DFT-r2SCAN predicts that HgZnMgTe$_{3}$ (Imm2, No. 44) (-1% (001) biaxial strain) has a calculated band gap of 1.1 eV.
DFT-PBE predicts that Zn$_{2}$MgO$_{3}$ (Cm, No. 8) (+2% (001) biaxial strain) has a mean electron effective mass of 0.21 electron masses.
PBE+D3(BJ) predicts that ordered Ga$_{0.2}$Al$_{0.8}$As (Imm2, No. 44) (uniaxial strain ε = +1% along [001]) has an energy relative to the unstrained cell of 0.515 meV/atom and a uniaxial stress, positive in tension of 0.744 GPa.
DFT-PBEsol gives MoWC (P3m1, No. 156) (uniaxial strain ε = -4.5% along [1-100]) a density of states within about 0.2 eV of the Fermi level of 0.497 states/eV per atom, a mean Fermi velocity of 6.585 10⁵ m/s, an energy relative to the unstrained cell of 35.15 meV/atom and a uniaxial stress, positive in tension of -18.98 GPa.
DFT-r2SCAN predicts that Ga4In2N3Sb3 (Cm) has a formation energy of 0.0 eV per atom.
DFT-PBE predicts that LiNaO (I4/mmm, No. 139) has a calculated band gap of 1.6 eV.
MACE-MPA-0 (machine-learned potential) predicts that SnCuO$_{3}$ (Pca2$_{1}$, No. 29) has a bulk modulus of 131 GPa.
DFT-PBEsol predicts that L12 Ni3Fe (Pm-3m) (at 5 GPa) has a density of states within about 0.2 eV of the Fermi level of 0.750 states/eV per atom, a mean Fermi velocity of 2.887 10⁵ m/s, a spin polarisation near the Fermi level of -58.82 %, a largest spin moment on one atom of 2.803 μB, a Drude plasma energy (mean over directions) of 5.963 eV and a resistivity times mean free path, ρλ (mean over directions) of 8.342 10⁻¹⁶ Ω m². Measurements on Ni3Fe (Pm-3m) at ambient pressure find an ordered moment of 2.75 μB (for Fe, neutron diffraction).
PBEsol+U predicts that Mn$_{2}$Sr$_{3}$O$_{8}$ (R-3m, No. 166) has a net magnetic moment of 0.3 μB per atom.
PET-OMat-S (machine-learned potential) predicts that MgCaNH (I4$_{1}$md, No. 109) has an energy relative to the I-4m2 order of -21.18 meV/atom.
DFT (LDA) gives ordered Ge$_{0.1}$Si$_{0.9}$ (I-4m2, No. 119) a volume of 20 Å³ per atom.
DFT-PBE gives MgZn4O5 (R3m) (+1.5% biaxial strain in the (0001) plane) a lattice constant a of 3.321 Å, a lattice constant c of 39.52 Å, a density of 4.828 g/cm³, a mean distance to the nearest neighbour of 2.007 Å, a shortest distance from Mg to its first shell of neighbours of 1.997 Å and a longest distance from Mg to its first shell of neighbours of 2.005 Å.